Simulation summary

Within PBEsol, Fe₂GeS₂Se [Pc] (-0.8% uniaxial strain parallel to [001]) is found to have a mean atomic volume of 14.0 Å³ per atom.

Within rigid-ion Morse (force field), Ca₂TiSiO₆ [P4/mmm] (+1% uniaxial strain parallel to [110]) is found to have a mean atomic volume of 10.6 Å³ per atom. Experiment gives unstrained Ca2TiSiO6 (Fm-3m) a volume of 10.17 Å³/atom (diffraction).

Within GW (G0W0@PBE), scandium aluminate (ScAlO₃) [R32] is found to have a calculated Eg^dir of 7.092 eV.

Within MACE-MPA-0 (machine-learned potential), CoAuPb₄ [I422] is found to have a ΔHf of 0.15 eV atom⁻¹.